The (10-10) face of MgZnSe$_2$ (space group No. 186) (film thickness 3.6 Å) was studied in PBE, where its E$_{vac}$ − E$_{CBM}$ equals 3.52 eV.
The (110) face of CaC2-type BaO$_2$ (film thickness 10.7 Å) was studied in PBEsol, where its E$_{vac}$ − E$_{CBM}$ equals 0.90 eV.
The (001) face of KO$_4$Br (space group No. 88) (film thickness 6.5 Å) was studied in PBEsol, where its E$_{vac}$ − E$_{CBM}$ equals 4.27 eV.
A sheet of GaS was studied in PBE, where its E$_{vac}$ − E$_{CBM}$ equals 3.93 eV.
Within r2SCAN, the (001) face of orthorhombic SrH$_2$ (film thickness 18.0 Å) is found to have an E$_{vac}$ − E$_{CBM}$ of 1.01 eV.
Within PBEsol, the (001) surface of C (space group Ia-3) (6.7 Å film, hydrogen-capped) is found to have an E$_{vac}$ − E$_{CBM}$ of 0.98 eV.
Within HSE06@PBE, the (11-20) surface of wurtzite AlP (space group P63mc) (5.8 Å film) is found to have an E$_{vac}$ − E$_{CBM}$ of 4.23 eV.
Within rev-vdW-DF2, a sheet of Ge2SSe (space group Pmc21) (1 layer) is found to have an E$_{vac}$ − E$_{CBM}$ of 3.48 eV.
Within HSE06@PBE, a sheet of CdPbSn$_2$Cl$_8$ is found to have an E$_{vac}$ − E$_{CBM}$ of 3.84 eV.
The (100) face of LaAgOS (space group No. 129) (film thickness 16.4 Å) was studied in PBE+D3(BJ), where its E$_{vac}$ − E$_{CBM}$ equals 2.89 eV.
The (111) face of diamond cubic Si (9.4 Å slab, dangling bonds saturated with H) was studied in HSE06@PBE, where its E$_{vac}$ − E$_{CBM}$ equals 3.41 eV.
Within PBEsol+D3(BJ), the (11-20) face of HgZn$_4$S$_5$ (space group No. 160) (film thickness 7.7 Å) is found to have an E$_{vac}$ − E$_{CBM}$ of 3.87 eV.
A sheet of 1T-HfS2 (space group P-3m1) (1 layer) was studied in PBE+D3(BJ), where its E$_{vac}$ − E$_{CBM}$ equals 5.14 eV.
The (100) face of In$_2$GaAs$_3$ (space group No. 119) (film thickness 4.2 Å) was studied in LDA, where its E$_{vac}$ − E$_{CBM}$ equals 4.03 eV.
Within PBEsol, the (010) surface of ZnCd2Hg3S3Te3 (space group Cm) (19.5 Å film) is found to have an E$_{vac}$ − E$_{CBM}$ of 5.01 eV.
Within PBE0+D3(BJ)-ATM, the (11-20) surface of Zn2SeS (space group P3m1) (9.7 Å film) is found to have an E$_{vac}$ − E$_{CBM}$ of 2.88 eV.
Within HSE06, the (11-20) Li2RbH3 surface (space group P-3m1, #164) (thickness t = 10.0 Å) (remark: doubtful: the cells may differ in a second way, such as a distortion that only some of them made, so their differences needn't come from the stated change) is found to have an E$_{vac}$ − E$_{CBM}$ of 0.87 eV.
Within rSCAN, the (10-10) face of wurtzite SiC (10.7 Å slab, dangling bonds saturated with H) is found to have an E$_{vac}$ − E$_{CBM}$ of 2.02 eV.
The (001) face of AgP$_2$ (space group No. 14) (film thickness 7.1 Å) was studied in PBEsol, where its E$_{vac}$ − E$_{CBM}$ equals 5.09 eV.
A sheet of 2H-WTe$_2$ (layer number N = 1) was studied in rev-vdW-DF2, where its E$_{vac}$ − E$_{CBM}$ equals 3.84 eV.
A sheet of beta-MgCl2 (space group P-3m1) (4 layers) was studied in HSE06@PBE, where its E$_{vac}$ − E$_{CBM}$ equals 1.94 eV.
Within PBEsol, the (110) surface of SnSiO4 (space group C2221) (5.1 Å film) is found to have an E$_{vac}$ − E$_{CBM}$ of 5.59 eV.
The (100) surface of GaNO4 (space group I-4) (9.1 Å film) was studied in PBEsol, where its E$_{vac}$ − E$_{CBM}$ equals 4.62 eV.
The (11-20) face of B$_2$AsSb (space group No. 160) (film thickness 7.2 Å) was studied in revTPSS, where its E$_{vac}$ − E$_{CBM}$ equals 4.61 eV.
A hafnium dopant on a titanium site in a sheet of CdTiCl$_6$ (on 1 of 4 sublattice sites) was studied in LDA, where its E$_{vac}$ − E$_{CBM}$ equals 5.99 eV.
The (11-20) face of Sn$_2$GeSi (space group No. 156) (4.2 Å slab, dangling bonds saturated with H) was studied in PBEsol, where its E$_{vac}$ − E$_{CBM}$ equals 3.08 eV.
A sheet of W$_2$Mo$_2$S$_5$Se$_3$ (space group No. 8) (2-layer stack) was studied in r²SCAN+D3(BJ) (remark: doubtful), where its E$_{vac}$ − E$_{CBM}$ equals 3.90 eV.
Within r2SCAN, the (001) face of Al$_4$GeO$_8$ (space group No. 12) (film thickness 15.2 Å) is found to have an E$_{vac}$ − E$_{CBM}$ of 4.10 eV.
Within PBE, the (110) surface of zinc-blende CdS (space group F-43m) (10.3 Å film) is found to have an E$_{vac}$ − E$_{CBM}$ of 4.28 eV. As measured, CdS (P63mc) has an electron affinity of 4.8 eV (single crystal, photoemission).
Within r2SCAN, the (11-20) face of w-InN (film thickness 10.7 Å) is found to have an E$_{vac}$ − E$_{CBM}$ of 4.90 eV. Measurements on InN (P63mc) find an electron affinity of 5.8 eV.
The (010) face of SnSi$_5$ (space group No. 44) (5.9 Å slab, dangling bonds saturated with H) was studied in PW91, where its E$_{vac}$ − E$_{CBM}$ equals 3.28 eV.
The (110) face of cubic SrF$_2$ (space group No. 225) (film thickness 6.1 Å) was studied in r2SCAN, where its E$_{vac}$ − E$_{CBM}$ equals 0.55 eV.